{"compound": "V2SiMoC4", "space_group": "P3m1", "system": "-0.5% biaxial strain in the (0001) plane", "method": "r2SCAN", "N(E) within ~0.2 eV of EF [states/eV per atom]": 0.484, "E(ε) − E(0) [meV atom⁻¹]": 0.538, "mean biaxial stress (tension positive) [GPa]": -1.558}
{"compound": "Rb2TlTaSe4", "space_group": "I-42m, no. 121", "method": "r2SCAN", "unit-cell edge length a [Å]": 8.336, "c-axis lattice parameter [Å]": 7.960, "density [g cm⁻³]": 5.236, "avg. NN distance rNN [Å]": 2.762}
{"compound": "PtGe2", "space_group": "Fm-3m, no. 225", "method": "PBEsol", "remark": "doubtful: two programs disagree under PBEsol", "λe-ph": 0.705}
{"compound": "Ge7C", "space_group": "Amm2, no. 38", "method": "SOGGA", "N(E) within ~0.2 eV of EF [states/eV per atom]": 0.138}
{"compound": "YWN3", "space_group": "R3c, no. 161", "system": "at 5 gigapascals", "method": "TM", "V/N [Å^3/atom]": 12}
{"compound": "K2Pb2Se3", "space_group": "C2/m", "method": "PET-OMat-S (machine-learned potential)", "bulk modulus K [GPa]": 16}
{"compound": "1T-HfS2", "space_group": "P-3m1", "system": "at 2 GPa", "method": "HSE06+D3", "remark": "without LO-TO splitting", "top zone-centre optical mode [1/cm]": 348, "experiment": "HfS2 (P-3m1) at ambient pressure: highest zone-centre phonon = 336 cm⁻¹ (single crystal, Raman scattering)"}
{"compound": "Ga4NP2Sb", "space_group": "P-4m2", "method": "HSE06", "lowest zone-center optical phonon frequency (negative if imaginary) [1/cm]": 57.76}